We ran DFT-PBEsol on LiPtCd2 [Fm-3m] and found that its calculated band gap is 0.00 eV.
When GaAl2Sb3 [P3m1] is calculated with HSE06@PBE, the calculated band gap is 1.13 eV.
When CuLiPd [Imma] is calculated with DFT-PBE, the calculated band gap is 0.00 eV.
In the lab, GaAlO3 (alloy, R-3c) shows a band gap of 6.45 eV (film, XPS energy-loss onset). We ran PBE+D3 on GaAlO3 [R3c] (+2.4% uniaxial strain along [0001]) and found that its calculated band gap is 3.75 eV.
We ran PBE0@PBE on CdS$_{3}$SeZn$_{3}$ [Cm] ((001)-plane biaxial strain: -0.8%) and found that its calculated band gap is 3.20 eV.
When BN (hexagonal, P63/mmc) is measured, the band gap is 5.9 eV (direct). When w-BN [P63mc] is calculated with GW (G0W0@PBE), the calculated band gap is 6.83 eV.
When ordered AlP$_{0.75}$As$_{0.25}$ [Amm2] (-1.2% uniaxial deformation along [010]) is calculated with hybrid DFT (HSE06), the calculated band gap is 2.00 eV.
We ran rev-vdW-DF2 on W2MoSi6 [C2/m] (+1% biaxial strain in the (010) plane) and found that its calculated band gap is 0.00 eV.
We ran DFT-PBE on CoNi$_{3}$Si$_{8}$ [R$\bar{3}$m] ((0001)-plane biaxial strain: +1%) and found that its calculated band gap is 0.00 eV.
As measured, unstrained ZrSiS (tetragonal layered, P4/nmm) has a band gap of 0 eV (metallic, no gap). When ZrSiS (zirconium silicon sulfide) [P4/nmm] ((110)-plane biaxial strain: +1.6%) is calculated with hybrid DFT (HSE06), the calculated band gap is 0.00 eV.
As measured, RbCl (NaCl type, Fm-3m) has a band gap of 8.2 eV. We ran DFT (LDA) on RbCl [P63/mmc] and found that its calculated band gap is 4.43 eV.
When Cs4BiNbCl12 [P-3m1] is calculated with DFT (LDA), the calculated band gap is 0.84 eV.